crystal, space group, case, theory, remark, result, observed
Mo4TiSe8Te2, P3m1, -, rev-vdW-DF2, -, formation energy from the elements -0.5 eV atom⁻¹, -
C₁₀H₄F₃NO₂S, No. 14, at 2 GPa, r²SCAN+D3(BJ), -, average volume per atom 10 Å³ per atom, "C10H4F3NO2S (P21/c) at ambient pressure: volume 11.35 Å³/atom (120 K, diffraction)"
TiSe2, P42/mnm, -, HSE, doubtful: it includes the strain energy of another functional's geometry, formation energy from the elements -1.1 eV atom⁻¹, -
SnGeS₂Se₂, No. 8, "+2% biaxial strain in the (100) plane, other dimensions held", rev-vdW-DF2, -, hole eff. mass (directional harmonic avg.) 0.746 m_e; energy relative to the unstrained structure 7.972 meV/atom; avg. in-plane stress (+ = tension) 2.759 GPa, -